{"formula": "SrCaOTe", "sg": "P4/nmm", "xc": "r2SCAN", "gap slope with pressure [meV/GPa]": -61.7, "theoretical gap slope with log volume [eV]": 3.07, "theoretical least direct gap slope with log volume [eV]": 3.07, "hydrostatic bulk modulus [GPa]": 49.7}
{"formula": "CdRb4Br6", "sg": "R-3c", "xc": "r²SCAN+rVV10", "gap slope with pressure [meV/GPa]": 68.9, "theoretical gap slope with log volume [eV]": -1.16, "theoretical least direct gap slope with log volume [eV]": -1.18, "hydrostatic bulk modulus [GPa]": 16.8}
{"formula": "CrY6Ge2S14", "sg": "P1", "xc": "r2SCAN", "gap slope with pressure [meV/GPa]": -3.8, "theoretical gap slope with log volume [eV]": 0.23, "log moment slope with log volume": 0.05, "hydrostatic bulk modulus [GPa]": 61.7}
{"formula": "aluminum vanadate", "sg": "I-4", "xc": "r2SCAN", "gap slope with pressure [meV/GPa]": 344, "theoretical gap slope with log volume [eV]": -2.10, "theoretical least direct gap slope with log volume [eV]": -0.71, "hydrostatic bulk modulus [GPa]": 6.1}
{"formula": "RhSbS3", "sg": "Pnma", "xc": "r2SCAN", "gap slope with pressure [meV/GPa]": -22.4, "theoretical gap slope with log volume [eV]": 1.13, "theoretical least direct gap slope with log volume [eV]": 1.42, "hydrostatic bulk modulus [GPa]": 50.5}
{"formula": "Ru2TiSr6O12", "sg": "C2/m", "xc": "r2SCAN", "gap slope with pressure [meV/GPa]": -0.2, "theoretical gap slope with log volume [eV]": 0.03, "log moment slope with log volume": 0.30, "hydrostatic bulk modulus [GPa]": 142}
{"formula": "WAg2O2F4", "sg": "Pbcn", "xc": "r2SCAN", "gap slope with pressure [meV/GPa]": -71.2, "theoretical gap slope with log volume [eV]": 3.45, "theoretical least direct gap slope with log volume [eV]": 3.45, "hydrostatic bulk modulus [GPa]": 48.4}
{"formula": "cesium ferrate", "sg": "Pnma", "xc": "r²SCAN+U", "gap slope with pressure [meV/GPa]": -0.6, "theoretical gap slope with log volume [eV]": 0.01, "theoretical least direct gap slope with log volume [eV]": -0.01, "log moment slope with log volume": 0.06, "hydrostatic bulk modulus [GPa]": 26.0}
{"formula": "CuNb(PO4)2", "sg": "P21/m", "xc": "r2SCAN", "gap slope with pressure [meV/GPa]": 21.7, "theoretical gap slope with log volume [eV]": -0.86, "theoretical least direct gap slope with log volume [eV]": 1.43, "hydrostatic bulk modulus [GPa]": 39.6}
{"formula": "ZrAu2Te3", "sg": "C2/m", "xc": "r²SCAN+rVV10", "gap slope with pressure [meV/GPa]": -31.7, "theoretical gap slope with log volume [eV]": 1.44, "theoretical least direct gap slope with log volume [eV]": 1.44, "hydrostatic bulk modulus [GPa]": 45.5}
{"formula": "magnesium tantalate", "sg": "P321", "expt.": "MgTa2O6 (P42/mnm): bulk modulus = 205.8 GPa (powder, high-pressure synchrotron X-ray diffraction)", "xc": "r2SCAN", "gap slope with pressure [meV/GPa]": 12.6, "theoretical gap slope with log volume [eV]": -2.61, "theoretical least direct gap slope with log volume [eV]": -2.49, "hydrostatic bulk modulus [GPa]": 208}
{"formula": "C10H15N5O4", "sg": "P21", "xc": "r²SCAN+rVV10", "gap slope with pressure [meV/GPa]": -128, "theoretical gap slope with log volume [eV]": 2.18, "theoretical least direct gap slope with log volume [eV]": 0.64, "hydrostatic bulk modulus [GPa]": 17.0}